Calculated properties

r²SCAN+rVV10 predicts that Ni3Pd3FeMn (space group P-4m2, no. 115) has an average DOS within approximately ±0.2 eV of the Fermi level of 0.513 states/eV per atom, a spin polarisation of the electronic states near the Fermi level of -47.80 % and a largest atomic spin magnetic moment of 3.819 μ_B.
DFT (PBEsol) predicts that GaPO4 (space group C2221, no. 20) has a mean atomic volume of 14.3 Å³ per atom. Measurements on it find a volume of 13.89 Å³/atom (diffraction).
MACE-MPA-0 (machine-learned potential) gives Ni4Si3Ge (space group Pm) (-3.6% biaxial strain in the (010) plane) a mean atomic volume of 12.3 Å³ per atom.
PET-OMat-S (machine-learned potential) predicts that WSrO2Se (space group P4/mmm, no. 123) (remark: without LO-TO splitting) has a highest phonon wavenumber at q = 0 (without LO–TO splitting) of 492 cm⁻¹.